Computed values

crystal; space group; method; V/N [Å³ per atom]; observed
Zn6TeS2Se3; C2; PET-OMAD-S+D3(BJ) (machine-learned potential); 21; -
Li4TiZr3; I4mm; PW91; 21; -
SrY2B2O7; R32; DFT (PBEsol); 18; -
Ge3Si3N8; C2; PET-MAD-S 1.6+D3(BJ) (machine-learned potential); 10; -
kotulskite (PdTe); P63/mmc; PET-OMat-S (machine-learned potential); 22; volume = 21.17 Å³/atom (diffraction)
GeNiSi; F-43m; PET-OMat-S (machine-learned potential); 15; -
Ge2Sc3SbSe4Te4; C222; DFT (PBE); 28; -
Al5In2AsSb3P3; Cm; DFT (PBEsol); 25; -
half-Heusler BiPtY; -; PW91; 26; -
chalcopyrite MgSiAs2; I-42d; SevenNet-l3i5 (machine-learned potential); 24; -
Ti2GeSi3; C2; PET-OMat-S (machine-learned potential); 15; -
wurtzite CdTe; -; DFT (PBEsol); 34; CdTe (F-43m): volume = 34.01 Å³/atom (diffraction)
Al6Ga4In2As3P9; P1; GFN1-xTB (tight binding); 23; -
Nb3Te4; P63/m; PET-OMAD-S (machine-learned potential); 25; volume = 25.69 Å³/atom (diffraction)
CdMg2O3; P-3m1; DFT (PBE); 11; -
Ti5C2N3; Immm; MACE-MPA-0 (machine-learned potential); 10; -